DFT results

Within PBEsol, BaLa2SnO6 [R3] (+3% uniaxial strain along [0001], other dimensions held) is found to have an energy relative to the unstrained cell of 4.553 meV/atom and a uniaxial stress, positive in tension of 2.908 GPa. Within r²SCAN, the chromium gold telluride CrAuTe4 [P2/m, No. 10] (remark: not the ground state) is found to have a lattice constant a of 5.612 Å, a lattice constant b of 4.039 Å, a lattice constant c of 7.593 Å, a density of 7.326 g/cm³, a mean distance to the nearest neighbour of 2.729 Å and a β of the conventional cell of 91.03 °. In experiments on CrAuTe4 (P2/m), a = 5.477, b = 4.017, c = 7.369 Å (monoclinic P2/m, diffraction, on the paper's own axes). Within HSE03, the cesium lithium bismuth bromide CsLi2BiBr6 [R-3, No. 148] (ε_biax = -1% in the (10-10) plane) is found to have a computed band gap of 4.03 eV. Within PBEsol, the potassium tantalum niobium oxide K2TaNbO6 [Cm, No. 8] is found to have a shear modulus (Hill average) of 81.51 GPa, a Young's modulus (Hill average) of 209.4 GPa, a Poisson's ratio (Hill average) of 0.285, a longitudinal speed of sound in a polycrystal of 6.813 km/s and a transverse speed of sound in a polycrystal of 3.738 km/s. Within r²SCAN, Al1 As1 Ca1 O1 [P6_3mc, No. 186] is found to have a hole mass (harmonic mean over directions) of 0.345 m_e. Nb5Cr [Cmmm] was studied in HSE06, where its lowest optical phonon at the zone centre (negative if imaginary) equals 120.7 cm⁻¹. Sb3 Te2 [R-3m, No. 166] was studied in HSE06, where its density of states within about 0.2 eV of the Fermi level equals 0.548 states/eV per atom. Within r²SCAN, Hg1 Na2 S1 Se3 Sn1 [Cm, No. 8] (remark: doubtful) is found to have a static dielectric constant of 10.6. Within r²SCAN, AlN [P42/mnm] is found to have an elastic constant C33 of 432.8 GPa, an elastic constant C44 of 111.7 GPa, a Poisson's ratio (Hill average) of 0.271, a Vickers hardness (empirical estimate) of 16.33 GPa, a longitudinal speed of sound in a polycrystal of 10.46 km/s and a transverse speed of sound in a polycrystal of 5.860 km/s. In experiments on AlN (P63mc), the Poisson's ratio is 0.238 (ceramic, hot pressed, 2 um grains, 1% voids), the Vickers hardness is 12 GPa (ceramic, hot-pressed), the longitudinal speed of sound is 11.27 km/s and the transverse speed of sound is 6280 m/s (ceramic). monoclinic Gd2O3 [C2/m] was studied in PBEsol, where its lowest optical phonon at the zone centre (negative if imaginary) equals 66.80 cm⁻¹. Within HISS, Al1 B3 P2 Sb2 [P3m1, No. 156] is found to have a transverse speed of sound in a polycrystal of 4.517 km/s and an elastic Debye temperature of 579.7 K. the cesium nitride CsN3 [R-3m, No. 166] was studied in r²SCAN, where its volume equals 27.8 Å³/atom. the Ca-Mg-Cd-Ga compound Ca6MgCd3Ga2 [I4mm, No. 107] was studied in SevenNet-0 (machine-learned potential), where its shear modulus (Hill average) equals 12.60 GPa, its Young's modulus (Hill average) equals 33.32 GPa, its elastic constant C11 equals 50.92 GPa, its elastic constant C12 equals 18.33 GPa, its elastic constant C13 equals 25.23 GPa and its elastic constant C33 equals 41.45 GPa. As2 In3 P1 [P6_3mc, No. 186] was studied in PET-MAD-S 1.6 (machine-learned potential), where its elastic constant C44 equals 22.82 GPa, its Poisson's ratio (Hill average) equals 0.299, its Vickers hardness (empirical estimate) equals 4.126 GPa, its longitudinal speed of sound in a polycrystal equals 4.247 km/s, its transverse speed of sound in a polycrystal equals 2.273 km/s and its elastic Debye temperature equals 250.4 K. Within WC, Al3 As3 Ga1 Sb1 [Cm, No. 8] (-1.5% biaxial strain in (100), no Poisson relaxation) is found to have an energy relative to the unstrained cell of 5.854 meV/atom and a mean in-plane stress, positive in tension of -2.621 GPa. Within OFR2, the ytterbium tungsten fluoride YbWF6 [Fm-3m, No. 225] is found to have a volume of 17.7 Å³/atom. Within HSE06, the indium aluminum gallium nitride In4AlGaN6 [Pm, No. 6] is found to have a shortest distance from N to its first shell of neighbours of 1.904 Å and a longest distance from N to its first shell of neighbours of 2.182 Å. ordered Mg0.5Cd0.5Te [P-4m2, No. 115] (ε_biax = +3% in the (001) plane) was studied in r²SCAN, where its volume equals 35.0 Å³/atom. Within HSE06, the Zr-Co compound Zr5Co [P4/mmm, No. 123] (sheared by +4.5% between the [100] and [001] axes) is found to have a lowest optical phonon at the zone centre (negative if imaginary) of 64.71 cm⁻¹. the yttrium nitride Y2N [R-3m, No. 166] was studied in vdW-DF-cx, where its volume equals 20.5 Å³/atom. Within HSE06, the lead zinc tin telluride Pb3ZnSnTe5 [R3m, No. 160] (at the lattice parameters of Pb3CdSnTe5) is found to have a computed smallest direct gap of 0.740 eV. Within HISS, MgCd3Se4 [P-43m] is found to have a computed band gap of 2.38 eV. Ti2PtPdGa2 [P-6m2] (at 8 GPa) was studied in r2SCAN-L, where its volume equals 14.6 Å³/atom. Within rigid-ion Morse (force field), Al2 Ca1 Ge2 O8 [P-3, No. 147] is found to have a lowest optical phonon at the zone centre (negative if imaginary) of 106.9 cm⁻¹. the Au-Pb-Bi compound AuPbBi [F-43m, No. 216] (at the lattice parameters of AuSnBi) was studied in HSE06 (remark: without LO-TO splitting), where its highest zone-center phonon frequency equals 93 cm-1. Cd1 Hg2 S2 Se1 [R3m, No. 160] was studied in PBEsol+D3(BJ), where its formation energy equals -0.31 eV/atom. Within HISS, the Ta-Pd compound TaPd [P4/nmm, No. 129] (remark: without LO-TO splitting) is found to have a highest zone-center phonon frequency of 212 cm-1. Within PBEsol, Pb4 S4 Te1 Zn1 [Imm2, No. 44] is found to have a formation energy of -0.30 eV/atom. the V-Cr compound V5Cr [P4/mmm, No. 123] (at the lattice parameters of Ta5Cr) was studied in r²SCAN (remark: doubtful), where its net magnetic moment equals 0.31 μB/atom. Within r²SCAN, Hg1 I1 O2 Sb1 [P2_1/m, No. 11] is found to have a formation energy of -0.91 eV/atom. LiSr2AgO4 [P4/mmm] (-1.5% uniaxial strain along [001]) was studied in rVV10, where its computed band gap equals 0.55 eV. Within PET-OMat-S (machine-learned potential), the Mg-Ir-Sn compound MgIr2Sn2 [P-3m1, No. 164] is found to have an elastic constant C44 of 50.44 GPa, a Poisson's ratio (Hill average) of 0.310, a longitudinal speed of sound in a polycrystal of 4.094 km/s, a transverse speed of sound in a polycrystal of 2.148 km/s and an elastic Debye temperature of 266.5 K.